Formula & Space group & Case & Theory & Remark & Result & experiment \\
\hline
MgTi$_{2}$Pt$_{2}$ & Immm, no. 71 & - & HSE06 & - & computed VBM–CBM gap 0.00 eV & - \\
TaCu$_{2}$ & P6$_{3}$/mmc, no. 194 & - & PET-OMat-S (machine-learned potential) & - & elastic tensor component C$_{44}$ 33.37 GPa; isotropic Poisson ratio (VRH) 0.427 & - \\
PdNi$_{2}$Ge$_{4}$ & R$\bar{3}$m, no. 166 & biaxially strained by +1.5% in the (0001) plane & PBEsol & without LO-TO splitting & maximum zone-center phonon frequency (no LO-TO splitting) 269 cm-1 & - \\
α-cristobalite SiO2 & P41212 & +1% uniaxial strain along [001] & r2SCAN & - & volume per atom 14.5 A^3/atom & unstrained SiO2 (P41212): volume 14.35 Å³/atom (diffraction) \\
B2NAs & P-4m2 & - & ωB97X & - & computed VBM–CBM gap 5.62 eV & - \\
Cu$_{2}$GaSbSe$_{4}$ & I$\bar{4}$2m, no. 121 & - & CAM-B3LYP & - & computed direct gap E$_{g}$,dir 3.516 eV & - \\
MgCd$_{2}$S$_{2}$Se & Imm2, no. 44 & 2 GPa & PBEsol & - & volume per atom 24.3 A^3/atom & - \\
MgHfCuZn & Imm2, no. 44 & - & r2SCAN & - & volume per atom 16.3 A^3/atom & - \\
CaCuO$_{2}$ & P4/mmm, no. 123 & -2% uniaxial strain parallel to [100] & HSE06 & - & lowest zone-center optical phonon frequency (negative if imaginary) 148.5 cm-1 & - \\
RbScC$_{2}$O$_{6}$ & R$\bar{3}$, no. 148 & - & mBEEF & - & electron effective mass 1.30 mₑ & - \\
La$_{2}$YScO$_{6}$ & P1, no. 1 & - & HSE06 & - & ρ 5.414 g cm⁻³; ⟨d$_{NN}$⟩ 2.192 Å; a-axis length 6.768 Å; unit-cell parameter b 6.777 Å; c-axis length 6.807 Å; Y–neighbour distance averaged over the 6 closest atoms 2.309 Å & - \\
MgTaNi$_{2}$ & P4/mmm, no. 123 & - & SevenNet-l3i5 (machine-learned potential) & - & elastic tensor component C$_{44}$ 35.37 GPa; isotropic Poisson ratio (VRH) 0.347; speed of sound (longitudinal, polycrystalline) 4.058 km/s; transverse wave speed c$_{T}$ in a polycrystalline solid 1.962 km/s; Debye temperature from elastic constants 266.8 K & - \\
Mo3Ni & Pm-3n & - & HSE06 & - & isotropic Poisson ratio (VRH) 0.318; speed of sound (longitudinal, polycrystalline) 6.484 km/s; transverse wave speed c$_{T}$ in a polycrystalline solid 3.350 km/s; Debye temperature from elastic constants 462.0 K & - \\
Na$_{2}$ZnSnS$_{4}$ & I$\bar{4}$2m, no. 121 & - & vdW-DF-cx & - & volume per atom 24.8 A^3/atom & - \\
Sc$_{2}$Ni$_{2}$Si & Immm, no. 71 & biaxially strained by -2.25% in the (001) plane & PBEsol & - & volume per atom 14.7 A^3/atom & - \\
WTi2C2Si & P63/mmc & - & PBEsol+DMFT & - & maximum dynamically screened moment of a d shell in the paramagnetic state 0.042 Bohr magnetons; largest equal-time local magnetic moment of any d shell 1.562 Bohr magnetons; QP mass enhancement 1.065 & - \\
Y$_{2}$Zn$_{4}$AlGa$_{3}$ & C222, no. 21 & - & optB88-vdW & - & average DOS within approximately ±0.2 eV of the Fermi level 0.230 states/eV per atom & - \\
Ga$_{2}$Al$_{2}$BAs$_{5}$ & R3m, no. 160 & - & PET-OMat-S (machine-learned potential) & - & isotropic shear modulus μ (Hill approximation) 42.34 GPa; E$_{VRH}$ 105.7 GPa; elastic tensor component C$_{11}$ 127.5 GPa; elastic tensor component C$_{12}$ 42.65 GPa; elastic tensor component C$_{13}$ 34.04 GPa; elastic tensor component C$_{33}$ 153.3 GPa & - \\
Ti$_{2}$PdNi$_{3}$Al$_{2}$ & P$\bar{4}$m2, no. 115 & - & PBEsol & - & lowest zone-center optical phonon frequency (negative if imaginary) 67.73 cm-1 & - \\
BaSr$_{2}$As$_{2}$ & P$\bar{3}$m1, no. 164 & - & GLLB-SC & - & electron effective mass 0.75 mₑ & - \\
MgZnHfO$_{4}$ & Imma, no. 74 & - & DD-r²SCANH+SOC & - & computed VBM–CBM gap 6.38 eV & - \\
Cd2Zn4SOTe4 & C2 & - & r2SCAN & - & electron effective mass 0.10 mₑ & - \\
LiAgTeBr6 & R3 & - & HSE06+D3 & - & computed VBM–CBM gap 3.22 eV & - \\
Cd2Hg3Te5 & R3m & - & SevenNet-l3i5 (machine-learned potential) & - & isotropic shear modulus μ (Hill approximation) 11.96 GPa; E$_{VRH}$ 32.12 GPa; elastic tensor component C$_{11}$ 53.51 GPa; elastic tensor component C$_{12}$ 25.77 GPa; elastic tensor component C$_{13}$ 22.56 GPa; elastic tensor component C$_{33}$ 57.88 GPa & - \\
PdNiSb & F$\bar{4}$3m, no. 216 & - & MS1 & - & formation energy per atom -0.28 eV atom⁻¹ & - \\
Sn8SSe3Te4 & R-3m & on the lattice of Pb8SSe3Te4 & LDA & - & computed VBM–CBM gap 0.00 eV & - \\
Zn2SnSiAs4 & I-42m & at 1.5 GPa & MACE-MPA-0 (machine-learned potential) & - & volume per atom 23.7 A^3/atom & - \\
Li$_{4}$HgP$_{2}$ & R$\bar{3}$m, no. 166 & - & PBEsol & - & hole effective mass (harmonic mean over directions) 0.587 mₑ; isotropic shear modulus μ (Hill approximation) 12.05 GPa; E$_{VRH}$ 32.45 GPa; elastic tensor component C$_{11}$ 73.80 GPa; elastic tensor component C$_{12}$ 10.75 GPa & - \\
GaAsSSe$_{3}$ & P1, no. 1 & - & PBEsol & - & electron effective mass 0.52 mₑ & - \\
Ba$_{2}$VO$_{4}$ & I4/mmm, no. 139 & biaxially strained by +2% in the (100) plane & MACE-MPA-0 (machine-learned potential) & without LO-TO splitting & maximum zone-center phonon frequency (no LO-TO splitting) 432 cm-1 & - \\
ZrRhNiZn & F$\bar{4}$3m, no. 216 & - & PBEsol & without LO-TO splitting & maximum zone-center phonon frequency (no LO-TO splitting) 213 cm-1 & - \\
LaInTe$_{2}$ & R3m, no. 160 & - & PBEsol & - & a-axis length 4.531 Å; c-axis length 24.18 Å; ρ 5.897 g cm⁻³; ⟨d$_{NN}$⟩ 3.233 Å; La–neighbour distance averaged over the 6 closest atoms 3.198 Å & - \\